Simulation summary

[PET-OMAD-S (machine-learned potential)] chalcopyrite CdGeP2 in I-42d: shear modulus (Hill average) = 33.31 GPa, Young's modulus (Hill average) = 86.52 GPa, elastic constant C11 = 105.2 GPa, elastic constant C12 = 58.14 GPa, elastic constant C13 = 56.24 GPa, elastic constant C33 = 94.17 GPa
[PBEsol] orthorhombic LiZn intermetallic in Pmma, No. 51: volume = 14.2 Å³ per atom; vs measured: LiZn (Fd-3m): volume 15.14 Å³/atom (diffraction)
[HSE06] rock-salt PbSe in Fm-3m: calculated band gap = 0.70 eV; vs measured: band gap 0.27 eV (approximate)
[PBE] rhombohedral TiSiC2 in R3m, No. 160: hole mass (harmonic mean over directions) = 1.421 m_e
[PBEsol] GeSiC2 in P-4m2, +0.5% uniaxial strain along [001]: mean transverse strain = -0.129 %
[PBEsol] wurtzite HgS: shear modulus (Hill average) = 15.77 GPa, Young's modulus (Hill average) = 43.47 GPa, energy relative to the zinc blende structure = 2.75 meV/atom, Poisson's ratio (Hill average) = 0.379, longitudinal speed of sound in a polycrystal = 3.266 km/s, transverse speed of sound in a polycrystal = 1.444 km/s; vs measured: HgS (cinnabar, P3121): longitudinal speed of sound 2.4 km/s, transverse speed of sound 1.27 km/s
[rev-vdW-DF2] tetragonal TaRuRhAl intermetallic in P4mm, No. 99: volume = 14.6 Å³ per atom
[PBEsol] LiI in Fm-3m (remark: without LO-TO splitting): highest zone-center phonon = 164 cm⁻¹; vs measured: LiI (Fm-3m): highest zone-centre phonon 144 cm⁻¹ (film, far-infrared transmission)
[PBEsol] tetragonal Al3BN2P2 in P-4m2, No. 115: volume = 12.8 Å³ per atom
[PBEsol] tetragonal copper tantalum sulfide Cu3TaS4 in I-42m, No. 121: elastic constant C33 = 113.8 GPa, elastic constant C44 = 21.71 GPa, Poisson's ratio (Hill average) = 0.402, longitudinal speed of sound in a polycrystal = 4.556 km/s, transverse speed of sound in a polycrystal = 1.849 km/s, elastic Debye temperature = 237.1 K
[PET-OMat-S (machine-learned potential)] CaGeN2 in R-3m: lowest optical phonon at the zone centre (negative if imaginary) = 95.38 cm⁻¹
[PBEsol] cubic lithium silicide Li3Si in Pm-3m, No. 221: formation energy = -0.09 eV per atom